Al (Fm-3m) (started as fcc) was studied in PET-MAD-S 1.6 (machine-learned potential), where its atomic volume equals 16 Å3/atom. Experimentally, Al (Fm-3m) has a volume of 16.41 Å³/atom (diffraction).

TaNbCo6 (P-6m2) was studied in PET-OMat-S (machine-learned potential), where its atomic volume equals 12 Å3/atom.

AgK5Se3 (P-62m) was studied in revPBE+D3(BJ), where its atomic volume equals 34 Å3/atom.

Within PBE, CP2V4 (P-62m) is found to have an atomic volume of 12 Å3/atom.

Within SevenNet-l3i5+D3(BJ) (machine-learned potential), In2Ga6Te3Se5 (P3m1) (at 0.5 GPa) is found to have an atomic volume of 28 Å3/atom.

Al4Ba (I4/mmm) was studied in SCAN, where its atomic volume equals 23 Å3/atom.

Within SevenNet-l3i5 (machine-learned potential), C4Mo2SiTi (P3m1) (P3m1-ordered, unlike-pair fraction 20%) (remark: doubtful: it relaxed to a cell whose proportions differ from the given one's by over 8%) is found to have an atomic volume of 12 Å3/atom.

Within MACE-MPA-0 (machine-learned potential), Ga2AlBi3 (I-4m2) is found to have an atomic volume of 33 Å3/atom.

Within PET-OMAD-S (machine-learned potential), GeO8Si2Zr (C2/m) (biaxially strained by +1.6% in the (001) plane) is found to have an atomic volume of 10 Å3/atom.

Within PBE, C4Si (R3m) (biaxially strained by +2% in the (0001) plane) is found to have an atomic volume of 8 Å3/atom.

NaO6ScZr2 (Amm2) was studied in MACE-MPA-0 (machine-learned potential), where its atomic volume equals 15 Å3/atom.

Within r2SCAN, AlTa (P4/mmm) is found to have an atomic volume of 17 Å3/atom.

MgO3Zn2 (C2) was studied in PBE, where its atomic volume equals 12 Å3/atom.

Se (C2/m) was studied in PBE+D3, where its atomic volume equals 23 Å3/atom. In experiments on Se (P21/c), the volume is 29.25 Å³/atom (150 K, diffraction).

cubic perovskite CsCaF3 (Pm-3m) was studied in r2SCAN, where its atomic volume equals 18 Å3/atom.

Within PBEsol, zinc-blende ZnS (F-43m) is found to have an atomic volume of 19 Å3/atom. Measurements on ZnS (F-43m) find a volume of 19.84 Å³/atom (diffraction).